Simulation summary

GGA-PBE gives CdS (P63mc, #186) a volume per atom of 25.9 Å³ per atom. When CdS (F-43m) is measured, the volume is 24.81 Å³/atom (diffraction).
PBE+D3(BJ) predicts that Td-WSe2 (Pmn21) has a volume per atom of 20.4 Å³ per atom. When WSe2 (P63/mmc) is measured, the volume is 20.15 Å³/atom (diffraction).
GGA-PBEsol gives BaLaCo2O6 (P4/mmm, #123) (+1% (001) biaxial strain) a volume per atom of 11.3 Å³ per atom.
PET-OMAD-S (machine-learned potential) predicts that Sc2In3GaN6 (P4mm, #99) (uniaxially strained by +1.2% along [001]) has a volume per atom of 11.7 Å³ per atom.